| formula | space group | functional | volume per atom [Å^3/atom] | expt. |
|---|---|---|---|---|
| ferroelectric LiTaO3 | R3c | r²SCAN+rVV10 | 10 | volume = 10.56 Å³/atom (diffraction) |
| Fe13Ge3 | Pm-3m, cubic | DFT (r2SCAN) | 12 | - |
| SrIn2Bi2 | P63/mmc, hexagonal | r²SCAN+rVV10 | 36 | - |
| hexagonal zirconium monoxide | - | DFT (r2SCAN) | 13 | ZrO (Fm-3m): volume = 12.33 Å³/atom (diffraction) |
| CrVMoO7 | P-1, triclinic | r²SCAN+U | 14 | volume = 13.93 Å³/atom (293 K, diffraction) |
| Sr3CoSb2O9 | C2/m, monoclinic | r²SCAN+U+rVV10 | 13 | - |
| WRu3 | P63/mmc, hexagonal | DFT (r2SCAN) | 14 | - |
| hafnium orthosilicate (HfSiO4) | I41/amd, tetragonal | DFT (r2SCAN) | 11 | volume = 10.73 Å³/atom (diffraction) |